DFT results

With LDA, we obtain for ZrSe$_{2}$ (zirconium diselenide) (space group No. 164) (remark: without LO-TO splitting) a top zone-centre optical mode of 256 cm^-1.
With HSE06@PBE, we obtain for ordered Sn$_{0.5}$Ge$_{0.5}$O (space group No. 8) a calculated VBM–CBM gap of 2.30 eV.
Calculations on a freestanding sheet of ordered Bi$_{2}$S$_{1.5}$Te$_{1.5}$ (+3% in-plane uniaxial strain perpendicular to the shortest lattice vector, other dimensions fixed) with GGA-PBEsol (remark: doubtful) yield a CBM depth below vacuum of 4.57 eV.
With PET-OMat-S (machine-learned potential), we obtain for ordered Ge$_{1.5}$Si$_{1.5}$N$_{4}$ (space group No. 5) (uniaxial strain ∥ [001]: -1.5%) an E(ε) − E(0) of 1.493 meV/atom and a stress along the uniaxial loading direction (positive for tension) of -3.019 GPa.
With GGA-PBE, we obtain for TaNb3As2P2 (space group Cm) (-2.4% uniaxial strain along [010]) a min. optical phonon freq. at Γ (imag. as negative) of 125.3 cm^-1.
With r²SCAN, we obtain for NbW$_{2}$C$_{3}$ (space group No. 187) (ordered, space group P3m1, 33% unlike pairs) (remark: doubtful) a DOS within ~0.4 eV of E$_{F}$ of 0.284 states/eV per atom.
With PET-OMat-S (machine-learned potential), we obtain for In5As2Sb3 (space group R3m) a min. optical phonon freq. at Γ (imag. as negative) of 21.18 cm^-1.
Calculations on Sc$_{5}$InN$_{6}$ (space group No. 12) (+2% (001) biaxial strain) with PET-MAD-S 1.6+D3(BJ) (machine-learned potential) yield a volume per atom of 11.7 Å³ per atom.
With r²SCAN, we obtain for ordered WSi$_{0.5}$Ge$_{0.5}$ (space group No. 12) a DOS within ~0.2 eV of E$_{F}$ of 0.621 states/eV per atom and an average Fermi velocity of 6.887 10⁵ m/s.
Calculations on BiInO$_{2}$Te (space group No. 107) with AM05 yield a calculated VBM–CBM gap of 0.00 eV.
Calculations on GaN (gallium nitride) with GFN1-xTB (tight binding) (remark: without LO-TO splitting) yield a top zone-centre optical mode of 461 cm^-1. Measurements on it find a highest zone-centre phonon of 692 cm⁻¹ (300 K, inelastic x-ray scattering).
With LDA, we obtain for Sn$_{5}$ZnO$_{6}$ (space group No. 99) a volume per atom of 16.6 Å³ per atom.